Computed values

At the PBE+D3(BJ) level, a free-standing 2D crystal of Sb2SeTe2 (R3m, no. 160) (2 layers) shows a mean distance to the nearest neighbour of 2.952 Å, a height between the outermost atoms of 17.03 Å and a mean spacing of the layers of 9.779 Å.
According to DFT-LDA, the MgZnSe2(11-20) surface (P3m1, no. 156) (10.2 Å film) has an ionization energy of 6.19 eV.
At the WC level, the chalcopyrite BeSiAs2(110) surface (15.1 Å film) shows a calculated smallest direct gap of 1.042 eV.
As measured, bulk YNbO4 (C2/c) has a band gap of 4.4 eV (transmittance). At the DFT (PBE) level, the (001) surface of YNbO4 (P2/c) (10.5 Å film) shows a calculated smallest direct gap of 3.535 eV.
At the r2SCAN+rVV10 level, Mg3CdO4 (Pm-3m, no. 221) (remark: doubtful: it includes the strain energy of another functional's geometry) shows an energy of mixing from MgO and CdO in the Fm-3m structure of 154.4 meV/atom.
According to DFT (PBEsol), TaNbRu2 (P4/mmm, no. 123) has an elastic constant C13 of 191.0 GPa, an elastic constant C33 of 353.9 GPa, an elastic constant C44 of 82.18 GPa, a Poisson's ratio (Hill average) of 0.339, a longitudinal speed of sound in a polycrystal of 5.474 km/s and a transverse speed of sound in a polycrystal of 2.702 km/s.
At the r2SCAN meta-GGA level, NaTh3 (Pm-3m, no. 221) shows a density of 9.354 g/cm³, a mean distance to the nearest neighbour of 3.560 Å, a mean distance from Th to its 12 nearest neighbours of 3.560 Å and a mean distance from Na to its 12 nearest neighbours of 3.560 Å.
According to PBE+D3(BJ), a free-standing 2D crystal of Be2PI (R3m, no. 160) (1 layer) (remark: doubtful) has an electron affinity of 3.69 eV.
At the DFT-LDA level, the (100) surface of CaPd2As2 (I4/mmm) (8.6 Å film) (remark: doubtful) shows a density of states within about 0.2 eV of the Fermi level of 0.455 states/eV per atom.
According to DFT (PBE), substitutional potassium on the strontium site in SrCeO3 (P3m1, no. 156) (1 in 6) (remark: doubtful) has a net spin moment of the cell of 0.379 μB and a largest spin moment on one atom of 0.047 μB.
At the DFT-LDA level, Ta3NbAs4P4 (Cm) (remark: doubtful: it includes the strain energy of another functional's geometry) shows an energy of formation of -0.64 eV/atom.
At the DFT (PBE) level, the Sn2CGe(11-20) surface (R3m, no. 160) (3.9 Å film) shows an electron affinity of 3.91 eV.
According to HSE06 hybrid DFT, the (11-20) surface of ZnHgSSe (P3m1) (8.3 Å film) has a calculated smallest direct gap of 2.239 eV.
According to DFT (PBE), a (11-20) slab of LiPd (about 10 Å thick, with Zn for the outermost Li) (remark: doubtful) has a density of states within about 0.2 eV of the Fermi level of 0.331 states/eV per atom.
At the PET-OMat-S (machine-learned potential) level, ScGa3Al2N6 (P3m1, no. 156) shows an energy of formation of -0.98 eV/atom.
According to DFT (PBEsol), the GeSiO4(001) surface (P2_1, no. 4) (14.1 Å film) has an electron affinity of 5.21 eV.